Computed values

P2O5 in C2 by G0W0@r²SCAN → G0W0-corrected r2SCAN minimum direct band gap 9.15 eV, difference between the direct and fundamental band gaps (G0W0 from r2SCAN) 0.05 eV
Mn2Au3Sb3 in P4/mmm by r²SCAN+rVV10 → atomic volume 20.6 Å3/atom
MnZn2As2 in No. 46 by r²SCAN → net magnetization 0.00 Bohr magnetons per atom
Cu2NbO4F in Cmc21 by r²SCAN → net magnetization 0.00 Bohr magnetons per atom
ordered PrB2O4I0.5Cl0.5 in No. 2 by r²SCAN+rVV10 (remark: 4f moments left out) → net magnetization 0.00 Bohr magnetons per atom
MnAu6Zn in No. 12 by r²SCAN → net magnetization 0.00 Bohr magnetons per atom
CdMn2S3 in No. 9 by r²SCAN → maximum atomic magnetic moment μ_max 4.14 Bohr magnetons, net magnetization 0.00 T, E(lowest non-FM order) − E(FM) -125 meV per magnetic atom
YBiS3 in Pnma by r²SCAN → atomic volume 26.1 Å3/atom
CuMgO2 in No. 141 by r²SCAN → maximum atomic magnetic moment μ_max 0.66 Bohr magnetons, net magnetization 0.00 T, E(lowest non-FM order) − E(FM) -7 meV per magnetic atom
Ti2RuSi in Cmc21 by r²SCAN → net magnetization 0.00 Bohr magnetons per atom
K2Na2CdP2 in No. 166 by r²SCAN → atomic volume 31.2 Å3/atom
ScOBr in No. 129 by r²SCAN+D4 → shear modulus 26 GPa, modulus of elasticity 65 GPa
OsSbO4 in No. 11 by r²SCAN → shear modulus 38 GPa, modulus of elasticity 103 GPa
Ti2MoTe4 in P21/m by r²SCAN → formation enthalpy -0.60 eV atom⁻¹
Pb3Se4 in No. 3 by r²SCAN+rVV10 → crystal density 7.72 g/cm³, energy above the lowest-energy combination of other phases 23 meV atom⁻¹, cohesive energy per atom 3.42 eV atom⁻¹
CrBi3As in P-1 by r²SCAN+rVV10 → formation enthalpy -0.08 eV atom⁻¹
WNi4 in No. 87, (231) facet, non-spin-polarized by r²SCAN → workfunction 4.84 eV
Nb4SiC3 MAX phase by r²SCAN with the coupling to phonons → Sommerfeld constant γ from r2SCAN 14.55 mJ/(mol K²)
Zr3N in P6322, (20-21) surface by r²SCAN → surface energy σ 2.08 J/m2
α-MnAs in P63/mmc by r²SCAN → atomic volume 17.4 Å3/atom; vs experimental value: MnAs (Pnma): volume 16.73 Å³/atom (diffraction)
Sr2YCu2O6 in I4/mmm by r²SCAN → net magnetization 0.00 Bohr magnetons per atom
IrBeAl in No. 107 by r²SCAN → atomic volume 11.9 Å3/atom
NiBF6 in No. 2 by r²SCAN+U → net magnetization 0.00 Bohr magnetons per atom
Bi2WO6 in No. 29 by r²SCANh → atomic volume 13.8 Å3/atom; vs experimental value: volume 13.53 Å³/atom (296 K, diffraction)
MgNiSi2O6 in No. 14 by r²SCAN+U → shear modulus 76 GPa, modulus of elasticity 189 GPa
Mg2Ga2O5 in C2/m, no spin by r²SCAN → crystal density 4.85 g/cm³, cohesive energy per atom 5.06 eV atom⁻¹
Mn3SiB in No. 187, (11-20) facet by r²SCAN → surface energy σ 1.67 J/m2
ZnFeZrS7 in No. 6, non-spin-polarized by r²SCAN+rVV10 → crystal density 4.07 g/cm³, cohesive energy per atom 4.15 eV atom⁻¹, D(EF) 0.165 per eV per atom
Y4InN5 in No. 87 by r²SCAN → compression modulus 168 GPa
TiSb2 in No. 140 by r²SCAN+D4 → atomic volume 21.4 Å3/atom; vs experimental value: volume 21.42 Å³/atom (293 K, diffraction)
NaNi4O8 in No. 12, (10-1) facet by r²SCAN → workfunction 5.66 eV
MnCo2Al4 in No. 166 by r²SCAN → energy gain ΔE of the spin-spiral (SS) state vs. the lowest collinear state 0.0 meV per magnetic atom, spin-spiral rotation angle per unit length 0 ° per nm, canting angle from collinear alignment of the spin spiral's closest spins that rotate relative to each other 0.00 °